* TiH4 in C2/c, at 2 GPa: r2SCAN+D3(BJ) cell volume per atom 6 A^3/atom
* Ag$_2$PdAuSn$_2$ in No. 129: HSEsol computed energy band gap 0.0 eV
* Pt2PdNi3 in P3m1: r2SCAN transverse sound velocity v$_t$ of the polycrystalline aggregate 2.501 km/s, Debye temperature from elastic wave velocities 352.0 K
* V2Pt2Se7Te in P3m1, spin polarization neglected: N12-SX computed energy band gap 0.0 eV
* PtSn$_4$ in No. 68, +2.25% shear strain between [010] and [001]: HSE06 computed energy band gap 0.0 eV; vs observed: unstrained PtSn4 (orthorhombic PtSn4 type, Ccce): band gap = 0 eV (metallic, no gap)
* CaScAg$_2$Ge$_2$ in No. 164: LDA (remark: doubtful: it includes the strain energy of another functional's geometry) ΔE$_f$ -0.5 eV atom⁻¹
* CoNb$_2$O$_6$ in No. 12: TASK electron band mass 2.91 m0
* In2Sb4N3P3 in P3m1: HSE06 DOS within ~0.4 eV of E$_F$ 0.305 states/eV per atom
* ordered PbS$_{0.5}$Se$_{0.25}$Te$_{0.25}$ in No. 160, R3m order with 20% unlike pairs: r2SCAN cell volume per atom 29 A^3/atom
* GdCu2O4 in I41/a: PBEsol+SOC DOS within ~0.4 eV of E$_F$ 0.402 states/eV per atom, maximum atom-resolved spin moment 6.757 μB, highest atom-resolved orbital moment m$_L$ in absolute value 0.017 μB
* Ce$_3$LuTe$_2$SeS in No. 6: LDA magnetic moment per atom 0.3 Bohr magnetons per atom
* C$_6$H$_{11}$F$_6$N$_2$P in No. 14, at 2 GPa: HSE06+D3(BJ) (remark: doubtful) hole effective mass (harmonic mean over directions) 6.305 m0